Simulation summary

| crystal | symmetry | system | lab value | functional | remark | calculated minimum direct band gap [eV] |
|---|---|---|---|---|---|---|
| Tl2ClI | Amm2 | -0.8% biaxial strain in the (001) plane | - | HSE06@PBE | - | 2.085 |
| tetragonal ordered MgS0.5Se0.5 | P4/mmm | uniaxially strained by +1.5% along [110], zero transverse strain | - | HSE06@PBE | - | 3.155 |
| KPtS6I | P312 | +1.5% biaxial strain in the (10-10) plane, other dimensions held | - | DFT-r2SCAN | - | 0.299 |
| trigonal HfSnS2Se2 | P3m1 | under an applied pressure of 2 GPa | - | GW (G0W0 from PBE) | - | 1.948 |
| hexagonal Ga3NO3 | P6_3/m | (10-10) biaxial strain, ε = -2.4% | - | DFT-PBEsol | doubtful: the gap is so narrow that the bands may be crossed or inverted | 0.065 |
| CuAu-type In0.5Ga0.5As | - | (001) biaxial strain, ε = +0.8% | unstrained In0.5Ga0.5As (alloy, F-43m): band gap 0.81 eV | DFT-HSE06 | - | 0.638 |
| rhombohedral lanthanum lead tantalum oxide LaPb2TaO6 | R-3 | +3.6% shear deformation between [11-20] and [0001] | - | DFT-PBEsol | - | 2.607 |
| trigonal aluminum oxide | P3_121 | - | Al2O3 (α, R-3c): band gap 8.8 eV (300 K) | DFT-PBEsol | - | 3.572 |
| monoclinic ordered In0.75Ga0.125Al0.125N | Pm | under an applied pressure of 6 GPa | - | HSE06@PBE | - | 1.066 |
| orthorhombic ordered PbZr0.5Ti0.5O3 | Amm2 | under an applied pressure of 15 GPa | - | DFT-PBEsol | - | 2.182 |
| trigonal indium aluminum nitride In5AlN6 | P31m | - | - | HSE03 | - | 0.966 |
| Mg3ZnTe4 | P-43m | -1% biaxial strain in the (111) plane | - | DFT-PBE | - | 1.802 |
| trigonal SnSSe | P3m1 | (0001) biaxial strain, ε = -2.4% | - | PBE0@PBE | - | 2.115 |
| Ga2SeS | - | sheet, +1% uniaxial strain along a shortest lattice vector | - | PW91 | - | 1.997 |
| rhombohedral ordered Hf0.4Zr0.6O2 | R-3m | under an applied pressure of 2 GPa | - | TPSS | - | 3.798 |
| monoclinic ordered Hf0.5Zr0.5Se2 | Pc | using the HfVSe4 cell parameters | - | HSE03 | - | 1.031 |
| zirconium tin sulfide ZrSnS4 | - | two-dimensional crystal | - | DFT-HSE06 | - | 1.885 |
| fluorite calcium fluoride | - | under biaxial strain of +2.4% in the (001) plane, other dimensions fixed | unstrained CaF2 (Fm-3m): smallest direct gap 12.1 eV (far-UV reflectance) | HSE06@PBE | - | 9.402 |
| cubic strontium fluoride | - | (001) biaxial strain, ε = +1% | - | SCAN | - | 7.299 |
| ordered MoS0.5Se1.5 | - | two-dimensional crystal, uniaxially strained in-plane by -1%, normal to a shortest lattice vector | - | DFT-PBEsol | - | 1.607 |
| CdZnSeTe | P3m1 | on the lattice of MgZnSeTe | - | GW (G0W0 from PBE) | - | 1.596 |
| monoclinic lanthanum lutetium tantalum oxide LaLuTa2O8 | C2 | under biaxial strain of +2% in the (001) plane, other dimensions fixed | - | DFT-PBE | - | 4.127 |
| rock-salt zinc(II) oxide | - | - | ZnO (wurtzite, P63mc): band gap 3.37 eV (bulk) | HSE06@PBE | - | 3.587 |
| tetragonal stannic oxide | I4/m | - | SnO2 (tetragonal, P42/mnm): band gap 3.54 eV (300 K) | DFT-PBEsol | - | 0.705 |